{"formula": "Zr6BSnSi", "sg": "P-6", "xc": "PET-OMat-S (machine-learned potential)", "average volume per atom [Å^3/atom]": 19.8}
{"formula": "Sc5AlN6", "sg": "C2/m, #12", "xc": "SevenNet-0 (machine-learned potential)", "average volume per atom [Å^3/atom]": 11.0}
{"formula": "ordered Mg0.25Zn0.75O", "sg": "Cm, #8", "xc": "rigid-ion Morse (force field)", "average volume per atom [Å^3/atom]": 11.7}
{"formula": "In7P5As2", "sg": "R3m, #160", "case": "-1.2% uniaxial strain along [0001]", "xc": "MACE-MPA-0 (machine-learned potential)", "average volume per atom [Å^3/atom]": 27.4}
{"formula": "LaScAl2O6", "sg": "R32", "xc": "SevenNet-l3i5+D3(BJ) (machine-learned potential)", "average volume per atom [Å^3/atom]": 10.3}
{"formula": "V2HfTa2C5", "sg": "Immm, #71", "case": "-1.6% biaxial strain in the (010) plane", "xc": "GGA-PBEsol", "average volume per atom [Å^3/atom]": 10.1}
{"formula": "TiNbGe2Si2", "sg": "F222, #22", "xc": "r²SCAN", "average volume per atom [Å^3/atom]": 15.1}
{"formula": "NbW3Si8", "sg": "Cmmm, #65", "case": "-1% uniaxial strain along [010]", "xc": "GGA-PBEsol", "average volume per atom [Å^3/atom]": 13.5}
{"formula": "NiSi", "sg": "Pmmn, #59", "case": "+1% uniaxial strain along [010]", "xc": "PET-OMat-S (machine-learned potential)", "average volume per atom [Å^3/atom]": 11.6, "measured": "unstrained NiSi (Pnma): volume 12.15 Å³/atom (diffraction)"}
{"formula": "ordered Mg0.5Zn0.5O", "sg": "P3m1, #156", "case": "+0.75% biaxial strain in the (11-20) plane", "xc": "rigid-ion Morse (force field)", "average volume per atom [Å^3/atom]": 11.9}
{"formula": "face-centered cubic Ru", "xc": "LAK", "average volume per atom [Å^3/atom]": 14.1, "measured": "Ru (P63/mmc): volume 13.57 Å³/atom (diffraction)"}
{"formula": "Zr5CN4", "sg": "C2/m, #12", "case": "+3% biaxial strain in the (100) plane", "xc": "GGA-PBEsol", "average volume per atom [Å^3/atom]": 12.5}
{"formula": "ZnAl2SiO6", "sg": "P-3m1, #164", "case": "at 4.5 GPa", "xc": "PBE+D3(BJ)", "average volume per atom [Å^3/atom]": 9.8}
{"formula": "Hf3Ta3BC5", "sg": "Cm, #8", "case": "+0.8% biaxial strain in the (001) plane", "xc": "GGA-PBEsol", "average volume per atom [Å^3/atom]": 11.8}
{"formula": "ScFeGe", "sg": "P-62m, #189", "case": "no spin", "xc": "GGA-PBE", "average volume per atom [Å^3/atom]": 15.3}
{"formula": "TiSiO4", "sg": "Cmmm", "case": "+4.5% uniaxial strain along [001]", "xc": "GGA-PBEsol", "average volume per atom [Å^3/atom]": 9.3}
{"formula": "ordered MgIn0.5Ga1.5O4", "sg": "R-3m, #166", "xc": "MACE-MPA-0 (machine-learned potential)", "average volume per atom [Å^3/atom]": 11.4}
{"formula": "LiZn4PBi2", "sg": "P4/mmm, #123", "case": "at 1.5 GPa", "xc": "GGA-PBE", "average volume per atom [Å^3/atom]": 26.9}
{"formula": "TiWO5", "sg": "Pmn21, #31", "xc": "GGA-PBEsol", "average volume per atom [Å^3/atom]": 13.1}
{"formula": "rutile NbO2", "sg": "P42/mnm", "xc": "MACE-MPA-0 (machine-learned potential)", "average volume per atom [Å^3/atom]": 12.2, "measured": "NbO2 (I41/a): volume 11.71 Å³/atom (diffraction)"}
{"formula": "HfSeS", "sg": "P-3m1, #164", "case": "+1.5% biaxial strain in the (0001) plane", "xc": "DFT-LDA", "average volume per atom [Å^3/atom]": 22.4}
{"formula": "TlF", "sg": "Fm-3m", "xc": "GGA-PBEsol", "average volume per atom [Å^3/atom]": 21.0, "measured": "TlF (Pma2): volume 20.52 Å³/atom (diffraction)"}
{"formula": "PbSrTi2O6", "sg": "P4/mmm, #123", "xc": "SevenNet-0+D3(BJ) (machine-learned potential)", "average volume per atom [Å^3/atom]": 12.1}
{"formula": "ordered Ga0.5Al0.5Sb0.25As0.75", "sg": "Cm, #8", "xc": "PET-OMat-S (machine-learned potential)", "average volume per atom [Å^3/atom]": 25.1}
{"formula": "ordered Ga0.5Al0.5N", "sg": "P3m1, #156", "case": "-1% uniaxial strain along [11-20]", "xc": "PET-MAD-S 1.6 (machine-learned potential)", "average volume per atom [Å^3/atom]": 10.8}
{"formula": "LuCoGa5", "sg": "P4/mmm, #123", "case": "-2% uniaxial strain along [001]", "xc": "r²SCAN", "average volume per atom [Å^3/atom]": 16.2}
{"formula": "CdFe2O4 spinel ferrite", "xc": "GGA-PBE", "remark": "not the ground state", "average volume per atom [Å^3/atom]": 12.2}
{"formula": "Si3CSn2", "sg": "P3m1, #156", "case": "+1.5% biaxial strain in the (0001) plane", "xc": "DFT-LDA", "average volume per atom [Å^3/atom]": 20.4}
{"formula": "ordered HgS0.25Se0.5Te0.25", "sg": "Pm, #6", "xc": "GGA-PBE", "average volume per atom [Å^3/atom]": 31.3}
{"formula": "orthorhombic tridymite (SiO2)", "sg": "C2221", "case": "+2.4% uniaxial strain along [100]", "xc": "GGA-PBE", "average volume per atom [Å^3/atom]": 16.3, "measured": "unstrained SiO2 (C2221): volume 15.08 Å³/atom (diffraction)"}
{"formula": "BaZnSe2", "sg": "P3m1, #156", "case": "at 1.5 GPa", "xc": "AM05", "average volume per atom [Å^3/atom]": 31.8}
{"formula": "MgZn4O5", "sg": "I-4m2", "case": "at 7.5 GPa", "xc": "rigid-ion Morse (force field)", "average volume per atom [Å^3/atom]": 11.2}